First-principles data

Compound	Symmetry	System	expt.	Theory	Remark	Result
Au2Cl2O4Sr3	I4/mmm	-	-	optB86b-vdW	-	total magnetic moment per atom 0.00 Bohr magnetons per atom
Ba3LuO9Sb2	I4/mmm	-	-	r2SCAN	-	ΔEf -2.70 eV per atom
NiPdH2 (nickel palladium hydride)	I41/amd	-	-	r2SCAN	-	theoretical density 9.21 g/cc; energy relative to the most stable decomposition products 75 meV atom⁻¹; cohesive energy 3.34 eV per atom; total DOS at the Fermi energy 0.31 per eV per atom
Na2Al2O(BO3)2	P-3m1	-	Na2Al2O(BO3)2 (P-31c): volume = 11.78 Å³/atom (diffraction)	HSE06	-	volume per atom 14.3 A^3/atom
KLiBeF4 (potassium lithium beryllium fluoride)	I-4	-	-	r2SCAN+rVV10	-	ΔEf -3.32 eV per atom
B3N5OSi2	Cm	-	-	GW (G₀W₀@r2SCAN)	-	theoretical energy band gap 6.62 eV
Li3CuS2 (lithium copper sulfide)	P-4m2	temperature: 300, bands: hse06, carriers: holes, doping: 19	-	r2SCAN's bands fitted to HSE06's (with spin-orbit coupling)	-	band gap used in the calculation (HSE06 with spin-orbit coupling) 3.36 eV
AuSc2GeTe5	P2/m	no spin	-	r2SCAN+rVV10	-	volume per atom 30.6 A^3/atom
bromellite (BeO)	-	-	linear thermal expansion coefficient = 9 10⁻⁶/K (mean value), Grüneisen parameter = 1.27 (bromellite, 298 K)	r2SCAN, quasi-harmonic to first order	-	mean linear thermal expansion coefficient at 300 K from r2SCAN 4.7 10⁻⁶/K; r²SCAN mean coefficient of linear thermal expansion (CLTE) between 300 and 1000 K 8.1 10⁻⁶/K; mode-averaged Grüneisen parameter at 300 K calculated with the r²SCAN functional 1.00
CaTa2O6 (calcium tantalum oxide)	P-31m	-	-	PBE0	-	total magnetic moment per atom 0.00 Bohr magnetons per atom
FHfN	Pmmn	-	-	HSE06	-	theoretical lowest direct bandgap 3.47 eV
BeCaO4Si	I-4	-	-	at 0 K, r2SCAN	-	maximum clamped Pockels coefficient r^S 2.31 pm/V; constant-strain EO figure of merit n³r in the most favorable direction 10.6 pm/V; maximum ratio of clamped n³r to the dielectric constant in the field direction 1.07 pm/V
Ba7PbCl16 (barium lead chloride)	Fm-3m	-	-	r2SCAN+rVV10	-	ΔEf -2.81 eV per atom
intermetallic HfHgBi	P4/nmm	-	-	anisotropic Eliashberg theory in PBEsol	-	superconducting critical temperature Tc (anisotropic Migdal–Eliashberg) 0.0 K
intermetallic SrAu	Pm-3m	-	-	PBEsol	-	ΔEf -0.68 eV per atom
P4PdS3	I-43m	-	-	r2SCAN+rVV10	without LO-TO splitting	ω_max(Γ) 529 cm-1
Cu2CoAlO4 (copper cobalt aluminum oxide)	P2/m	-	-	HSE06	-	theoretical energy band gap 2.32 eV
NaNbSi2O7·3H2O	P1	-	-	HSE06	-	theoretical lowest direct bandgap 5.42 eV
BF7Hg3O	P3	-	-	r2SCAN+rVV10	-	theoretical energy band gap 2.45 eV
forsterite (Mg2O4Si)	-	element: Si, hole: whole	-	r2SCAN, with a whole hole	-	Si K-edge energy at the first inflection point (full core hole) 1845.9 eV; position of the first Si K-edge XANES peak (full core hole) 1846.5 eV; full-core-hole (FCH) Si 1s photoabsorption cross section at the lowest-energy peak 0.499 Mb; energy of the strongest Si K-edge peak (full core hole) 1846.5 eV
LiThGeAs	P4/nmm	-	-	r2SCAN	-	total magnetic moment per atom 0.00 Bohr magnetons per atom
Be7N6Si	P31m	spin polarisation off	-	r2SCAN	-	ΔEf -1.23 eV per atom
CuTe2Br	P21/c	-	-	r2SCAN+rVV10	-	ΔEf -0.24 eV per atom
alpha-BLi3N2	-	-	-	r2SCAN	-	VB1–VB2 splitting at the VBM 0.00 eV; minimum energy separation to the next conduction band for states near the CBM 0.00 eV; minimum splitting between the top two valence bands near the VBM 0.00 eV; magnitude of the exchange splitting of the conduction band edge 0.00 eV; depth of the highest opposite-spin valence state below the valence band maximum 0.00 eV
intermetallic LaScIr2	Fm-3m	-	-	r2SCAN	-	theoretical density 11.83 g/cc; cohesive energy 6.22 eV per atom; total DOS at the Fermi energy 0.43 per eV per atom
LaLuMn2O6 (lanthanum lutetium manganese oxide)	R3	-	-	r2SCAN	-	maximum local moment m_max 3.49 μ_B; saturation magnetization 0.80 T; absolute value of the spin polarization at EF 100 %; ferromagnetic stabilization energy relative to the lowest competing magnetic order 26.4 meV per magnetic atom
BH4K	P63mc	-	-	r2SCAN	-	theoretical energy band gap 6.65 eV
TaO3 (tantalum oxide)	Pm-3m	-	-	r2SCAN	-	maximum local moment m_max 0.35 μ_B; saturation magnetization 0.19 T; absolute value of the spin polarization at EF 100 %; ferromagnetic stabilization energy relative to the lowest competing magnetic order 25 meV per magnetic atom
K3SbTe4	I-43m	-	-	r2SCAN+rVV10	-	ΔEf -0.81 eV per atom
Sr2TlN	Cmcm	-	-	r2SCAN+rVV10	-	theoretical density 6.36 g/cc; energy relative to the most stable decomposition products -23 meV atom⁻¹; cohesive energy 3.42 eV per atom; total DOS at the Fermi energy 0.40 per eV per atom
ScAlO3 perovskite	Pnma	-	-	r2SCAN	-	ΔEf -3.57 eV per atom
intermetallic ScRhAl5	P4/mmm	-	-	r2SCAN	-	theoretical density 3.98 g/cc; cohesive energy 4.59 eV per atom; total DOS at the Fermi energy 0.297 per eV per atom